Experiment gives Sc2O3 (Ia-3) a = 9.845 Å (cubic). vdW-DF3-opt2 predicts that cubic Sc2O3 (Ia-3) has a unit-cell edge length a of 9.825 angstrom. r²SCAN gives perovskite OsNaO3 an E_form of -1.44 eV per atom. Measurements on MgWO4 (P2/c) find a formation enthalpy of -1533.9 kJ/mol, or -2.6496 eV/atom (monoclinic, 298 K). rVV10 gives wolframite-type MgWO4 (P2/c) an E_form of -2.65 eV per atom. optB88-vdW gives AuTeI (P21/c) an E_form of -0.10 eV per atom. r²SCAN predicts that Er-211 (CuEr2BaO5) (remark: in its own antiferromagnetic order; 4f moments left out) has a net spin moment of 0.00 μ_B/atom. HSEsol gives Ba2B10O17 (P-1, No. 2) (remark: it relaxed far from the starting structure) an E_form of -2.76 eV per atom. r²SCAN0 gives NaInTe2O6 (Pbca, No. 61) an E_form of -1.43 eV per atom. Measurements on Cu3Mg(OH)6Cl2 (P-3m1) find a = 6.273, c = 5.747 Å (293 K, diffraction). PBE0 predicts that Cu3Mg(OH)6Cl2 (P-3m1) has a unit-cell edge length a of 6.270 angstrom and a lattice parameter c of 5.803 angstrom. revPBE predicts that corundum-type Nb2Co4O9 (remark: in its own antiferromagnetic order) has a net spin moment of 0.00 μ_B/atom. GGA-PBEsol gives MgBa3Sb2O9 (P63/mmc, No. 194) a calculated band gap of 3.01 eV. RPBE gives ulexite (NaCaB5O6(OH)6·5H2O) a shear modulus (isotropic average) of 12.0 GPa, an isotropic modulus of elasticity E of 29.4 GPa, a ν (polycrystalline) of 0.224, a C11 of 41.9 GPa, a C12 of 5.4 GPa and a C13 of 3.3 GPa. Experiment gives Fe2Zr (Fd-3m) a shear modulus of 73.9 GPa (polycrystal, sound velocities), a Young's modulus of 186 GPa (polycrystal, sound velocities) and a Poisson's ratio of 0.26 (polycrystal, derived from the sound-velocity E and G of Okada et al.). optB88-vdW predicts that cubic Laves phase Fe2Zr has a shear modulus (isotropic average) of 61.3 GPa, an isotropic modulus of elasticity E of 163 GPa, a ν (polycrystalline) of 0.329, a C11 of 220 GPa, a C12 of 128 GPa and a C13 of 128 GPa. Measurements on Ba6SbB3S12 (P21/c) find a volume of 25.59 Å³/atom (293 K, diffraction). AM05 predicts that Ba6SbB3S12 (P21/c, No. 14) has a cell volume per atom of 25.2 Å3/atom. As measured, PbF2 (Fm-3m) has a highest zone-centre phonon of 257 cm⁻¹ (300 K, Raman scattering). optB88-vdW gives PbF2 (Fm-3m, No. 225) (remark: without LO-TO splitting) a highest phonon wavenumber at q = 0 (without LO–TO splitting) of 249 1/cm. When Bi2Te3 (R-3m) is measured, the bulk modulus is 32.5 GPa (alpha, rhombohedral tetradymite). OFR2, Reuss's bound, as under hydrostatic pressure gives rhombohedral Bi2Te3 (R-3m, No. 166) a bulk modulus B of 19 GPa. When Ir2La (Fd-3m) is measured, the volume is 18.92 Å³/atom (diffraction). PBE0 gives cubic Laves phase Ir2La a cell volume per atom of 18.8 Å3/atom.